Calculated properties

orthorhombic Sc4N2Te3 [Pnma, no. 62]
functional: r²SCANh
computed band gap: 1.8 eV

rhombohedral BeZn4Se4Te [R3m, no. 160]
functional: hybrid DFT (HSE06)
computed band gap: 2.3 eV

ordered chalcopyrite zinc tin phosphide, under biaxial strain of +2% in the (110) plane
functional: PBE0
computed band gap: 2.0 eV
observed: unstrained ZnSnP2 (chalcopyrite, I-42d): band gap = 1.66 eV (at Γ)

hexagonal ordered GaTe0.5Se0.5 [P63mc, no. 186], under biaxial strain of -1.6% in the (0001) plane
functional: TASK
computed band gap: 1.6 eV
observed: GaTe0.5Se0.5 (alloy, monoclinic, C2/m): band gap = 1.8 eV (nanostructure, photoluminescence)

trigonal Nb2Ti3V4 [P-3m1, no. 164], under biaxial strain of +2% in the (0001) plane
functional: hybrid DFT (HSE06)
computed band gap: 0.0 eV

Pd3S [Cmcm], -1.5% uniaxial strain along [100]
functional: v2-sregTM
computed band gap: 0.0 eV

monoclinic Ga4Al2P3As3 [Pm, no. 6]
functional: HSE06@PBE
computed band gap: 1.9 eV

monoclinic HAlTeO5 [C2/c, no. 15]
functional: DSH
computed band gap: 5.6 eV

orthorhombic HfSi2O6 [C222, no. 21]
functional: HSE06@PBE
computed band gap: 6.7 eV

trigonal Cd3ZnSSe3 [P3m1, no. 156]
functional: hybrid DFT (HSE06)
computed band gap: 1.6 eV

tetragonal Mg4Au3In [P4/mmm, no. 123]
functional: hybrid DFT (HSE06)
computed band gap: 0.0 eV

Ta2Nb3Ti2 [R-3m], on the lattice of Ta2W3Ti2
functional: hybrid DFT (HSE06)
computed band gap: 0.0 eV

orthorhombic copper cadmium tin selenide [Pmm2, no. 25], +1.5% shear deformation between [001] and [010]
functional: TM
computed band gap: 0.0 eV
observed: unstrained Cu2CdSnSe4 (stannite, I-42m): band gap = 0.94 eV (300 K, direct, average or recommended value)

monoclinic B2SbAs [Cm, no. 8], uniaxial strain ∥ [100]: +1%
functional: hybrid DFT (HSE06)
computed band gap: 1.3 eV

VNi2Te6 [C2/m], at 3 GPa
functional: HSE06+D3(BJ)
computed band gap: 0.0 eV

tetragonal ordered In0.5Al0.5Te [I-42d, no. 122]
functional: evGW0@r²SCAN
computed band gap: 2.1 eV

TiV3C3 [R3m], +3% biaxial strain in the (0001) plane
functional: r²SCAN+rVV10
computed band gap: 0.0 eV

tetragonal Hf8NiGe3 [P422, no. 89]
functional: DFT (r2SCAN)
computed band gap: 0.0 eV

orthorhombic In4BP3As2 [Imm2, no. 44]
functional: hybrid DFT (HSE06)
computed band gap: 0.8 eV

trigonal Sn4Pb2STe5 [P3m1, no. 156], uniaxial strain ∥ [11-20]: -1.5%
functional: PBE0
remark: doubtful: the cells may differ in a second way, such as a distortion that only some of them made, so their differences needn't come from the stated change
computed band gap: 1.0 eV

monoclinic SnPt3S3Se5 [Pm, no. 6], +2% biaxial strain parallel to (001), zero out-of-plane strain
functional: r²SCAN+D3(BJ)
computed band gap: 0.4 eV

hexagonal lanthanum oxysulfide, uniaxial strain ∥ [1-100]: -3%
functional: hybrid DFT (HSE06)
computed band gap: 4.0 eV

PbSb2O6-type nickel antimonate
functional: optB88-vdW
computed band gap: 1.1 eV
observed: NiSb2O6 (tetragonal trirutile, P42/mnm): band gap = 3.2 eV (powder, nanostructure, UV-vis absorption)

CsKTeSe [P3m1], +2.4% uniaxial strain along [11-20]
functional: DFT (LDA)
remark: doubtful: it relaxed to a cell whose proportions differ from the given one's by over 8%
computed band gap: 0.4 eV